Computed values

monoclinic Na2H2AsCl (space group Pm) by PET-OMat-S (machine-learned potential) (remark: without LO-TO splitting) -> ω_max(Γ) 1913 1/cm
HfVSi4 (space group Amm2) by DFT (PBE) -> first-shell Si bond distance (max.) 2.987 Å
antifluorite Li2Te (space group Fm-3m), -1.5% uniaxial strain along [001] by DFT (PBEsol) -> density 3.531 g/cm^3, mean distance to the closest neighbouring atom 2.785 Å, shortest Li nearest-neighbour distance 2.785 Å, first-shell Li bond distance (max.) 2.785 Å, mean lateral strain ε_lat 0.397 %; vs measured: unstrained Li2Te (fluorite, Fm-3m): density 3.39 g/cm³ (X-ray)
CuAl5 (space group P-3m1), -1.5% uniaxial strain along [0001] by EAM (force field) (remark: without LO-TO splitting) -> ω_max(Γ) 294 1/cm
B20 RuGe (space group P213) by DFT (PBE) -> VRH shear modulus G 77.60 GPa, Young's modulus (Voigt–Reuss–Hill average) 202.3 GPa, C11 232.8 GPa, C12 140.7 GPa, C44 110.0 GPa
orthorhombic HfSiO4 (space group Cmmm), pressurized to 3 GPa by DFT (PBEsol) -> frequency of the lowest Γ-point optical mode (negative values denote imaginary frequencies) 131.8 1/cm, one-third of the trace of the high-frequency dielectric tensor 4.307; vs measured: HfSiO4 (phase not stated) at ambient pressure: electronic permittivity 3.8
Mg4SnGeSi2N8 (space group P1), +2% uniaxial strain along [001] by DFT (PBEsol) -> CBM effective mass 0.29 mₑ
trigonal In2AlAs3 (space group P3m1) by MACE-MPA-0 (machine-learned potential) -> volume 27.4 Å³ per atom
rock-salt RbBr (space group Fm-3m) by DFT (PBE) -> calculated Eg (direct) 4.189 eV; vs measured: band gap 7.4 eV (rocksalt)
cubic BaTaO3 (space group Pm-3m) by DFT (PBEsol) -> density 8.935 g/cm^3, mean distance to the closest neighbouring atom 2.211 Å, length of lattice vector a 4.083 Å, mean Ta-site bond distance (CN = 6) 2.042 Å
BaHg (space group Pm-3m), +2% biaxial strain in the (001) plane by PBE+D4 -> DOS within ~0.2 eV of EF 0.716 states/eV per atom, mean Fermi velocity ⟨vF⟩ 6.490 10⁵ m/s, mean in-plane normal stress in the tension-positive convention 0.990 GPa
orthorhombic RuCuAl2 (space group Cmme), uniaxial strain ε = +1.2% along [100] by DFT (PBEsol) -> DOS within ~0.2 eV of EF 0.498 states/eV per atom, E_strained − E_unstrained 1.874 meV per atom, stress along the uniaxial loading direction (positive for tension) 3.612 GPa
hexagonal LaMn2Li3 (space group P6/mmm), uniaxial [1-100] strain of +2.4%, laterally clamped by PW91 -> DOS within ~0.4 eV of EF 0.780 states/eV per atom, largest local spin magnetic moment μ_spin 3.578 Bohr magnetons
tetragonal RbLaAu4O8 (space group I-4) by MACE-MPA-0 (machine-learned potential) -> frequency of the lowest Γ-point optical mode (negative values denote imaginary frequencies) 86.17 1/cm
alpha-SnS (space group Pnma), uniaxial strain ε = -0.5% along [001] by rev-vdW-DF2 -> volume 24.6 Å³ per atom; vs measured: unstrained SnS (Pnma): volume 24.19 Å³/atom (diffraction)
orthorhombic Cs2SiP2 (space group Ibam), uniaxial strain ε = -1.5% along [010] by HSE06@PBE -> calculated VBM–CBM gap 2.08 eV
wurtzite ZnTe (space group P63mc), pressurized to 6 GPa by GW (G0W0@PBE) -> calculated Eg (direct) 2.561 eV; vs measured: ZnTe (P63mc): band gap 2.3 eV (nanostructure, micro-photoluminescence of single nanowires at room temperature)
1T-PtSe2 (space group P-3m1) by DFT-LDA -> frequency of the lowest Γ-point optical mode (negative values denote imaginary frequencies) 166.2 1/cm
orthorhombic BaSrTi2O6 (space group Amm2), pressurized to 6 GPa by r2SCAN meta-GGA (remark: doubtful) -> directional harmonic mean hole mass ⟨1/mh*⟩⁻¹ 1.150 mₑ
SrHfCO (space group P3m1) by DFT (PBEsol) -> CBM effective mass 0.43 mₑ
KTaO3 (space group Pm-3m), -1.5% uniaxial strain along [111] by DFT (PBE) (remark: doubtful: the result may have an error that comes from the set-up or the analysis) -> CBM effective mass 0.41 mₑ; vs measured: unstrained KTaO3 (perovskite, Pm-3m): electron mass 0.8 m_e (density-of-states, Seebeck coefficient)
CdSb-type ZnSb, uniaxial strain ε = -2% along [100] by HSE06 hybrid DFT -> calculated Eg (direct) 1.034 eV
In6AlAs7 (space group Cm), +0.8% uniaxial strain along [100] by r2SCAN meta-GGA -> E_strained − E_unstrained 0.328 meV per atom, stress along the uniaxial loading direction (positive for tension) 0.477 GPa
trigonal HfSnTe4 (space group P-3m1) by HSEsol -> calculated VBM–CBM gap 0.00 eV
orthorhombic AgInSTe (space group I212121) by rev-vdW-DF2 -> volume 29.4 Å³ per atom
cubic TaGe (space group F-43m) by DFT (PBE) -> DOS within ~0.2 eV of EF 0.846 states/eV per atom, mean Fermi velocity ⟨vF⟩ 3.673 10⁵ m/s
orthorhombic Ga2Al3N4As (space group Imm2) by MACE-MPA-0 (machine-learned potential) -> Debye temperature ΘD from the average sound velocity 540.1 K
orthorhombic GeBi2Se2Te2 (space group Imm2), pressurized to 2 GPa by PET-MAD-S 1.6 (machine-learned potential) -> volume 30.2 Å³ per atom
B2 NbRu (space group Pm-3m) by optB88-vdW -> DOS within ~0.2 eV of EF 1.609 states/eV per atom, mean Fermi velocity ⟨vF⟩ 3.094 10⁵ m/s
orthorhombic InGaAlP3 (space group Imm2) by SevenNet-0 (machine-learned potential) -> frequency of the lowest Γ-point optical mode (negative values denote imaginary frequencies) 75.38 1/cm
CuBiO2 (space group Immm), -0.75% biaxial strain in the (010) plane by DFT (PBEsol) -> volume 16.1 Å³ per atom
tetragonal ordered ZnS0.8Te0.2 (space group I-4m2), under biaxial strain of +0.5% in the (001) plane by DFT (PBEsol) -> CBM effective mass 0.14 mₑ